## A15 W3Si
hybrid DFT (HSE06) results
volume: 14.7 Å³/atom

## Ti-Pd-In compound Ti2Pd2In (P4/mbm)
DFT (r2SCAN) results
volume: 16.9 Å³/atom

## Pt-Ni-Cu-Ru compound Pt2Ni2Cu3Ru (I4mm)
MACE-MPA-0 (machine-learned potential) results
volume: 13.0 Å³/atom

## Fe6Mn3SiGe2 (Immm)
DFT (PBEsol) results
volume: 10.9 Å³/atom

## Al3NiPt2Zr2Hf (Amm2)
hybrid DFT (HSE06) results
volume: 16.9 Å³/atom

## V-Pd-Zn compound VPd2Zn (P4/mmm)
DFT (r2SCAN) results
volume: 13.9 Å³/atom

## TlYSSe (P63mc)
SevenNet-0 (machine-learned potential) results
volume: 28.1 Å³/atom

## Ba-Mg-Al compound BaMgAl (P4/nmm)
DFT (PBEsol) results
volume: 31.2 Å³/atom

## silver radium rhenium oxide AgRa2ReO6 (Fm-3m)
DFT (r2SCAN) results
volume: 15.6 Å³/atom

## Ti3CoNi3Zn (Cm)
MACE-MPA-0 (machine-learned potential) results
volume: 13.1 Å³/atom

## Pd-In-Sn compound Pd3InSn (C2/m)
r²SCAN+rVV10 results
volume: 16.9 Å³/atom

## Pd-Fe compound PdFe6 (C2/m)
EAM (force field) results
volume: 12.0 Å³/atom

## SnZr6GeSi2 (Amm2)
DFT (r2SCAN) results
volume: 19.9 Å³/atom

## Bi2OS2 (P4/nmm)
rev-vdW-DF2 results
volume: 22.0 Å³/atom

## Sr-In-Bi compound Sr2In3Bi2 (C2/m)
DFT (r2SCAN) results
volume: 32.3 Å³/atom

## rubidium mercury oxide Rb2HgO2 (I4/mmm)
DFT (PBEsol) results
volume: 23.9 Å³/atom
measured: volume 24.20 Å³/atom (diffraction)

## Zn3BeSeS3 (R3m)
DFT (r2SCAN) results
volume: 18.9 Å³/atom

## magnesium aluminum gallium telluride MgAlGaTe4 (C2)
DFT (r2SCAN) results
volume: 32.8 Å³/atom

## indium gallium selenide InGaSe2 (P-1)
DFT (PBEsol) results
volume: 25.7 Å³/atom

## La2SeS3 (Imm2)
DFT (r2SCAN) results
volume: 27.2 Å³/atom

## MgGa2Se3Te (C2)
DFT (PBEsol) results
volume: 26.7 Å³/atom

## V-W-Al compound V3W2Al (P4/mmm)
r²SCAN+D3(BJ) results
volume: 14.2 Å³/atom

## nickel hafnium arsenide NiHfAs2 (P4/nmm)
r²SCAN+rVV10 results
volume: 15.8 Å³/atom

## TiNb2Ru3 (P4/mmm)
DFT (r2SCAN) results
volume: 15.3 Å³/atom

## Ta-Ir-Rh-Co compound TaIrRhCo (P-1)
SevenNet-l3i5 (machine-learned potential) results
volume: 14.2 Å³/atom

## Ir2I5Br (Cm)
rev-vdW-DF2 results
volume: 33.0 Å³/atom

## Pt-Ag-Cu compound PtAg2Cu4 (R3m)
MACE-MPA-0 (machine-learned potential) results
volume: 14.4 Å³/atom

## Nb-Fe-Ni-Sn compound Nb2FeNiSn2 (I-42d)
hybrid DFT (HSE06) results
volume: 17.3 Å³/atom

## lithium barium zirconium sulfide Li2Ba2ZrS5 (C2/m)
PET-OMat-S (machine-learned potential) results
volume: 23.8 Å³/atom

## yttrium iridium boride YIr2B2 (Fddd)
DFT (r2SCAN) results
volume: 14.6 Å³/atom
measured: volume 14.40 Å³/atom (diffraction)

## Ni-Cu compound NiCu2 (P-3m1)
EAM (force field) results
volume: 11.6 Å³/atom

## Ra2TeH2 (I4/mmm)
DFT (PBEsol) results
volume: 28.0 Å³/atom